DFT results

At the SCAN+rVV10 level, CsBeP (P4/nmm) shows an orientationally averaged effective hole mass (harmonic average) of 0.358 m₀.
According to r2SCAN+SOC, trigonal Ga2Al2SrBaO8 (P-3) (+0.5% biaxial strain in the (0001) plane) has a theoretical minimum direct band gap of 4.282 eV.
According to r2SCAN, monoclinic Al3GaPSb3 (Pm) has a Hill-averaged shear modulus GH of 36.79 GPa, an E_VRH of 92.06 GPa, a νH of 0.251, an estimated Vickers hardness (empirical correlation) of 5.556 GPa and a longitudinal wave velocity of the polycrystalline aggregate of 5.119 km s⁻¹.
According to TM, rhombohedral InAsO3 (R3m) has an orientationally averaged effective hole mass (harmonic average) of 2.131 m₀.
At the HISS+SOC level, Cs2AgAuTiS4 (C222) (at 1 GPa) shows a theoretical band gap of 2.34 eV.
At the r2SCAN level, tetragonal Hf2Si2SeS (P4mm) (remark: without LO-TO splitting) shows a highest optical phonon frequency at Γ of 340 cm-1.
At the PBEsol level, orthorhombic Ga2ScY (Amm2) shows an enthalpy of formation of -0.65 eV per atom.
At the r2SCAN level, monoclinic Bi3SbO2Se4 (Cm) shows a cell length a of 15.70 Å, a cell parameter along the b axis of 4.015 Å, a lattice parameter c of 7.968 Å, a density of 7.251 g/cm^3, an average nearest-neighbor distance of 2.441 Å and a β (conventional cell) of 90.63 °.
At the MACE-MPA-0 (machine-learned potential) level, BaLaNO (R3m) (+1.5% biaxial strain in the (10-10) plane) shows an E_strain of 4.319 meV/atom and an avg. in-plane stress (+ = tension) of 2.207 GPa.
At the HSE06 level, YCoIn2 (Cmcm) (remark: without LO-TO splitting) shows a highest optical phonon frequency at Γ of 210 cm-1.
At the rigid-ion Morse (force field) level, orthorhombic Sn2Ba3O7 (Cmmm) (+2% biaxial strain in the (001) plane, other dimensions held) shows an E_strain of 8.024 meV/atom and an avg. in-plane stress (+ = tension) of 3.996 GPa.
According to r2SCAN, tetragonal ScSr2O3Cl (P4/nmm) (+1.5% uniaxial strain along [110]) has a cell length a of 4.106 Å, a lattice parameter c of 14.05 Å, a density of 4.257 g/cm^3, an average nearest-neighbor distance of 2.289 Å, a minimum first-shell distance around Cl of 2.961 Å and a longest Cl bond length in the first coordination shell of 3.611 Å. Measurements on unstrained ScSr2O3Cl (P4/nmm) find a = 4.081, c = 14.111 Å (single crystal, X-ray diffraction).